Simulation summary

Compound  Space group  System  Functional  Remark  Volume [Å³ per atom]  experimental value
monoclinic Au₃CuSn₄  C2/m, No. 12  (001) in-plane biaxial strain of +1%  optB88-vdW  -  23.1  -
tetragonal niobium oxide trichloride  P4₂/mnm, No. 136  4.5 GPa  r2SCAN+D3(BJ)  -  19.6  NbOCl3 (P42/mnm) at ambient pressure: volume 23.40 Å³/atom (diffraction)
cubic metallic silver  Fm3̄m, No. 225  -  SevenNet-0 (machine-learned potential)  -  18.1  volume 17.06 Å³/atom (diffraction)
orthorhombic HfZr₂SnO₈  Pmm2, No. 25  -  PET-OMat-S (machine-learned potential)  -  11.6  -
Y3Sc4N7  C2/m  C2/m order with 52% unlike pairs  PET-OMAD-S (machine-learned potential)  -  12.6  -
tetragonal Ge₃C  P4̄m2, No. 115  (110) in-plane biaxial strain of -2.4%  MACE-MPA-0 (machine-learned potential)  -  16.6  -
TaWC  P3m1  -  PBE  -  13.3  -
SnAl2HfO6  P4/mmm  -  PET-OMAD-S (machine-learned potential)  -  10.0  -
tetragonal MgSn₃O₄  P4/mmm, No. 123  -  MACE-MPA-0 (machine-learned potential)  doubtful: it relaxed to a cell whose proportions differ from the given one's by over 8%  19.1  -
orthorhombic TiWO₅  Amm2, No. 38  (010) in-plane biaxial strain of +1.2%  PBE  -  13.5  -
rhombohedral zinc silicon nitride  R3m, No. 160  5 GPa  PBEsol  -  10.2  -
Cd5STe4  R3m  -0.8% uniaxial strain along [11-20]  PET-OMat-S (machine-learned potential)  -  34.1  -
BaAgAs  P63/mmc  -1.5% uniaxial strain along [0001]  PBE  -  28.2  unstrained BaAgAs (P63/mmc): volume 27.32 Å³/atom (diffraction)
tetragonal CePd₂Ga₂  P4/nmm, No. 129  (110) in-plane biaxial strain of +1.5%  r²SCAN  -  19.0  -
tetragonal ScVMnCo  P4mm, No. 99  -  PBEsol  -  13.0  -
tetragonal Na₂Mg₂CS  P4mm, No. 99  (001) in-plane biaxial strain of +1.5%  PBEsol  -  18.3  -
hexagonal Ni₂AsSb  P6̄m2, No. 187  8 GPa  SCAN  -  14.6  -
Pb4GeSn3  P2  -  revTPSS  -  36.8  -
L21 Ni₂CuSn  -  under uniaxial strain of +1.2% in the [111] direction  PBE  -  13.5  unstrained Ni2CuSn (Fm-3m): volume 13.05 Å³/atom (diffraction)
trigonal ZrMoCN  P3m1, No. 156  under uniaxial strain of -1.5% in the [0001] direction  PBEsol  -  11.3  -
NiAs-type chromium monoantimonide  -  2.5 GPa  SevenNet-l3i5 (machine-learned potential)  -  19.9  CrSb (P63/mmc) at ambient pressure: volume 19.88 Å³/atom (diffraction)
KRbFBr  Pmmm  at 2 GPa  PET-OMAD-S (machine-learned potential)  -  24.4  -
hexagonal manganese bismuthide  P6₃/mmc, No. 194  1.5 GPa  MACE-MPA-0 (machine-learned potential)  -  22.1  MnBi (P63/mmc) at ambient pressure: volume 24.50 Å³/atom (diffraction)
orthorhombic Ru₅Pt  Pmmn, No. 59  (001) in-plane biaxial strain of +0.75%  MACE-MPA-0 (machine-learned potential)  -  14.2  -
rhombohedral ScSbSe₃  R3m, No. 160  8 GPa  LDA  -  20.9  -
rock-salt ZrN  Fm-3m  -  LDA  -  11.5  volume 11.99 Å³/atom (diffraction)
A15 V3Ge  Pm-3n  +3% uniaxial strain along [111]  r²SCAN  -  13.4  unstrained V3Ge (Pm-3n): volume 13.55 Å³/atom (diffraction)
trigonal Fe₃Mn₆GeSi₂  P3̄m1, No. 164  -  MACE-MPA-0 (machine-learned potential)  -  11.5  -
Sr3HfZr2O9  Cmmm  -  PBEsol  -  14.0  -
rhombohedral TiIrSi₄  R3̄m, No. 166  -  PBE  -  15.9  -
hexagonal BaNaZn₂Ge₂  P6̄m2, No. 187  -  MACE-MPA-0 (machine-learned potential)  doubtful: it relaxed to a cell whose proportions differ from the given one's by over 8%  23.3  -
monoclinic ZrTi₃O₈  Cm, No. 8  -  PBEsol  -  12.1  -